When Ge2Sc2Te5 (#164) ((10-10) in-plane biaxial strain of +1.6%, no out-of-plane cell relaxation) is calculated with DFT (LDA), the energy relative to the unstrained cell is 3.765 meV/atom and the mean in-plane stress, positive in tension is 1.288 GPa.

We ran DFT (LDA) on Fe3Ni2Pd (#12) (under biaxial strain of +2% in the (001) plane) and found that its net magnetic moment is 1.5 μB/atom.

We ran DFT (PBEsol) on MgGa2GeN4 (I-4) (+1.5% biaxial strain in the (001) plane) and found that its volume is 12 Å³/atom.

When 3C-silicon carbide (uniaxial strain ε = +1% along [001]) is calculated with DFT (r2SCAN), the volume is 10 Å³/atom. Experimentally, unstrained SiC (F-43m) has a volume of 10.35 Å³/atom (diffraction).

We ran PET-OMAD-S (machine-learned potential) on AgCaY6 (#187) and found that its formation energy is 0.1 eV/atom.

We ran PET-MAD-S 1.6 (machine-learned potential) on zirconium(IV) sulfide (#29) and found that its energy relative to the Fm-3m structure is -197.4 meV/atom.

When Ag3AsSe3 (#161) (under biaxial strain of +0.5% in the (0001) plane) is calculated with DFT (PBE), the computed smallest direct gap is 0.878 eV.

We ran DFT (PBE) on Mo6Fe11B5 (C2/m) and found that its lattice constant a is 11.03 Å, its lattice constant b is 7.635 Å, its lattice constant c is 6.657 Å and its β of the conventional cell is 120.4 °.

We ran GW (G0W0 from PBE) on AlGaIn2O6 (#187) (under biaxial strain of -2.25% in the (0001) plane) and found that its computed band gap is 3.8 eV.

We ran DFT (PBEsol) on Na2Au2TeSe (P4mm) (at 1.5 GPa) and found that its volume is 22 Å³/atom.

When HfTaV4N6 (P3m1) (-2.4% biaxial strain in the (10-10) plane, other dimensions held) is calculated with DFT (r2SCAN) (remark: doubtful), the energy relative to the unstrained cell is 26.62 meV/atom.

We ran GFN1-xTB (tight binding) on CGeSi2 (#156) ((10-10) in-plane biaxial strain of +2%, no out-of-plane cell relaxation) and found that its computed band gap is 0.0 eV.

We ran rigid-ion Morse (force field) on BaO6SnSrTi (#216) (remark: without LO-TO splitting) and found that its highest zone-center phonon frequency is 833 cm-1.

We ran DFT (LDA) on As2IP (#156) and found that its density of states within about 0.4 eV of the Fermi level is 0.395 states/eV per atom.

We ran rev-vdW-DF2 on CdGeO2 (#62) and found that its hole mass (harmonic mean over directions) is 1.158 m_e.

When ordered TiGe0.5Si1.5 (#13) (under biaxial strain of -1% in the (001) plane) is calculated with PET-OMat-S (machine-learned potential), the volume is 14 Å³/atom.

We ran PET-OMat-S (machine-learned potential) on ordered HgSe0.5Te0.5 (#166) (P = 1 GPa) and found that its volume is 26 Å³/atom.

When GeMoSi (#107) is calculated with MACE-MPA-0 (machine-learned potential), the volume is 14 Å³/atom.

We ran MS2 on MgCdSe2 (P63mc) and found that its computed band gap is 1.7 eV.

When Cu3BrI2 (Cm) (Cm order) is calculated with DFT (r2SCAN), the computed band gap is 1.2 eV.

When As2ErNi4 (#136) is calculated with DFT (PBE), the lattice constant a is 7.201 Å and the lattice constant c is 3.775 Å. As measured, it has a = 7.216, c = 3.757 Å (diffraction).

We ran PBE0@PBE on BaCaHf2O6 (#123) and found that its computed band gap is 6.2 eV.

We ran DFT (PBEsol) on WNbMo2 (Fm-3m) and found that its volume is 16 Å³/atom.

We ran HSE06@PBE on Si2CO6 (C2) (-2% uniaxial strain along [010]) and found that its computed smallest direct gap is 8.324 eV.

When HfSe4W (#31) is calculated with rev-vdW-DF2, the volume is 22 Å³/atom.

When CsCl-type LiHg (Pm-3m) is calculated with DFT (LDA), the volume is 16 Å³/atom. When it is measured, the volume is 17.76 Å³/atom (diffraction).

When LaNdO3 (#156) is calculated with DFT (PBEsol), the volume is 15 Å³/atom.

We ran DFT (PBE) on CO8SiSn2 (#5) and found that its volume is 14 Å³/atom.

We ran DFT (PBEsol) on NdSb (I4/mmm) (+4.5% shear strain between [100] and [001]) and found that its mean distance to the nearest neighbour is 3.153 Å, its shortest distance from Sb to its first shell of neighbours is 3.153 Å and its longest distance from Sb to its first shell of neighbours is 3.159 Å.

When ordered Sn0.5Ge0.5Te (#31) (P = 4 GPa) is calculated with r²SCAN+rVV10, the density of states at the Fermi level is 0.066 states/eV per atom.

When CuCNO (R3m) is calculated with B3LYP, the computed band gap is 3.6 eV.

When ordered Ge0.625Si0.375 (#156) (under biaxial strain of +1.5% in the (0001) plane) is calculated with DFT (LDA), the volume is 22 Å³/atom.